{"compound": "Pt₃Se₄Te₂", "space_group": "Cm, No. 8", "method": "rVV10", "mean atomic volume [Å³ per atom]": 23.3}
{"compound": "Sc₂Ni₁₂P₇", "space_group": "P6̄, No. 174", "system": "Sc-site Ta (TaSc) (15-fold site), sublattice concentration 1/4", "method": "HSEsol", "N(E) within ~0.4 eV of EF [states/eV per atom]": 0.296}
{"compound": "LaZn₄", "space_group": "Cmcm, No. 63", "system": "(110) facet, film thickness 5.3 Å", "method": "DFT (PBEsol)", "remark": "doubtful", "N(E) within ~0.2 eV of EF [states/eV per atom]": 0.530}
{"compound": "Zr5C4N", "space_group": "C2/m", "system": "Si substituting for C (site 2 of 2), 1 in 12", "method": "DFT (r2SCAN)", "energy of substitution [eV]": 2.84}
{"compound": "VTaC₂", "space_group": "P3, No. 143", "system": "neutral Ta vacancy defect (Va_Ta) (site 1 of 3), 36-atom supercell", "method": "DFT (r2SCAN)", "average outward movement of the atoms coordinating the defect site [angstrom]": 0.048, "maximum displacement of a host atom from its unrelaxed position [angstrom]": 0.210}
{"compound": "CuNb2O6", "space_group": "P-1", "system": "(100) surface, 7.3 Å film", "method": "hybrid DFT (HSE06)", "remark": "not the ground state", "E_vac − E_VBM [eV]": 7.49}
{"compound": "GaAl₃N₂P₂", "space_group": "Cm, No. 8", "system": "(010) facet, film thickness 5.2 Å", "method": "hybrid DFT (HSE06)", "calculated lowest direct band-gap energy E_dir [eV]": 2.378}
{"compound": "V₅Se₄", "space_group": "I4/m, No. 87", "method": "r2SCAN+SOC", "N(E) within ~0.4 eV of EF [states/eV per atom]": 0.712}
{"compound": "hexagonal K₃Bi", "space_group": "P6₃/mmc, No. 194", "method": "DFT (r2SCAN)", "mean atomic volume [Å³ per atom]": 45.2, "experimental value": "volume 45.17 Å³/atom (diffraction)"}
{"compound": "InAl₃P₃As", "space_group": "C2, No. 5", "system": "neutral Al vacancy defect (VAl) (next to 1 As and 3 P), 48-atom supercell", "method": "vdW-DF-cx", "net spin magnetization integrated over the cell [μB]": 0.995, "largest local magnetic moment (spin contribution) [μB]": 0.244}
{"compound": "LaZrSbO6", "space_group": "P312", "method": "DFT (PBEsol)", "bulk modulus B0 [GPa]": 134}
{"compound": "NaCeSe₂", "space_group": "R3̄m, No. 166", "system": "neutral Ce vacancy defect (VCe), 28-atom supercell", "method": "DFT (PBEsol)", "average outward movement of the atoms coordinating the defect site [angstrom]": 0.171, "maximum displacement of a host atom from its unrelaxed position [angstrom]": 0.199}
{"compound": "RuRh₈", "space_group": "I4/mmm, No. 139", "method": "PET-OMat-S (machine-learned potential)", "elastic tensor component C44 [GPa]": 179.9, "Poisson's ratio (Hill)": 0.253, "speed of sound (longitudinal, polycrystalline) [km s⁻¹]": 6.059, "transverse wave speed cT in a polycrystalline solid [km s⁻¹]": 3.486, "elastic Debye temperature θD [K]": 478.1}
{"compound": "Fe₆Al₂B", "space_group": "P6̄2m, No. 189", "system": "neutral Fe vacancy defect (VFe) (14-fold site), 27-atom supercell", "method": "r2SCAN+rVV10", "N(E) within ~0.4 eV of EF [states/eV per atom]": 0.478, "spin polarisation in the vicinity of the Fermi level [%]": -48.23, "net spin magnetization integrated over the cell [μB]": 41.35, "largest local magnetic moment (spin contribution) [μB]": 2.713}
{"compound": "Ir6Al2B", "space_group": "Fm-3m", "method": "DFT (r2SCAN)", "N(E) within ~0.2 eV of EF [states/eV per atom]": 0.516}
{"compound": "Si2Te3", "space_group": "P-31m", "method": "MS0", "calculated bandgap [eV]": 0.00, "experimental value": "Si2Te3 (hexagonal, P-31c): band gap 1.89 eV"}
{"compound": "hexagonal close-packed Sn", "method": "DFT (r2SCAN)", "mean atomic volume [Å³ per atom]": 27.0, "experimental value": "Sn (I41/amd): volume 27.05 Å³/atom (diffraction)"}
{"compound": "SnI2", "space_group": "C2/m", "system": "Se substituting for I (site 2 of 3), 1 in 18", "method": "hybrid DFT (HSE06)", "calculated largest gap near EF [eV]": 1.919, "calculated E_gap (HOMO-LUMO) [eV]": 0.000, "experimental value": "undoped SnI2 (C2/m): band gap 2.4 eV"}
{"compound": "Mg₂GaBiO₆", "space_group": "R3, No. 146", "system": "neutral Ga vacancy defect (VGa), 40-atom supercell, elemental reference states", "method": "DFT (r2SCAN)", "formation enthalpy [eV]": 10.02}
{"compound": "Mg2CuAs2O8", "space_group": "P-1", "method": "HISS", "calculated bandgap [eV]": 5.20}
{"compound": "In₃Ga₃PSb₅", "space_group": "Cm, No. 8", "method": "DFT (r2SCAN)", "heat of formation [eV/atom]": -0.25}
{"compound": "Ta3WRu2", "system": "(101) film, about 9 Å thick ({310} on the underlying cubic axes), with Pt for the outermost Ru", "method": "N12", "electron work function [eV]": 4.32}
{"compound": "PbFCl-type CaHCl", "space_group": "P4/nmm, No. 129", "system": "neutral Ca vacancy defect (VCa), 48-atom supercell", "method": "DFT (r2SCAN)", "average outward movement of the atoms coordinating the defect site [angstrom]": 0.157, "maximum displacement of a host atom from its unrelaxed position [angstrom]": 0.158}
{"compound": "Pb₂Ti₄O₉F₂", "space_group": "C2/m, No. 12", "system": "neutral Ti vacancy defect (VTi) (next to 1 F and 5 O), 34-atom supercell, elemental reference states", "method": "DFT (PBEsol)", "remark": "doubtful", "formation enthalpy [eV]": 14.19}
{"compound": "linzhiite (FeSi₂)", "method": "HISS", "N(E) within ~0.4 eV of EF [states/eV per atom]": 0.219}
{"compound": "LaSbO₄", "space_group": "I4₁/a, No. 88", "method": "DFT (PBEsol)", "effective mass of electrons [m₀]": 0.45}
{"compound": "Zr₅C₃Sn₂", "space_group": "C2/m, No. 12", "system": "C-site N (NC) (site 2 of 2), sublattice concentration 1/9", "method": "DFT (PBEsol)", "N(E) within ~0.4 eV of EF [states/eV per atom]": 0.334}
{"compound": "TiAu₂", "space_group": "I4/mmm, No. 139", "system": "Au-site W (WAu), sublattice concentration 1/18", "method": "DFT (PBEsol)", "N(E) within ~0.4 eV of EF [states/eV per atom]": 0.610, "net spin magnetization integrated over the cell [μB]": 0.000, "largest local magnetic moment (spin contribution) [μB]": 0.000}
{"compound": "GaS", "space_group": "R-3m", "system": "Li substituting for S, 1 in 14", "method": "r2SCAN+D3(BJ)", "net spin magnetization integrated over the cell [μB]": 0.999, "largest local magnetic moment (spin contribution) [μB]": 0.101}
{"compound": "A15 Ti₃Pt", "system": "Pt-site Ni (NiPt), sublattice concentration 1/8", "method": "DFT (r2SCAN)", "energy of substitution [eV]": 2.14}
{"compound": "Ni₃Au₃InSn₅", "space_group": "P3m1, No. 156", "system": "neutral Ni vacancy defect (VNi) (site 1 of 3), 36-atom supercell", "method": "DFT (PBEsol)", "N(E) within ~0.4 eV of EF [states/eV per atom]": 0.449}
{"compound": "Nb₃VS₈", "space_group": "Imm2, No. 44", "method": "HSE06+D3(BJ)", "remark": "doubtful: it includes the strain energy of another functional's geometry", "E_mix (ref. NbS₂ and VS₂, both P63/mmc) [meV per atom]": -16.68}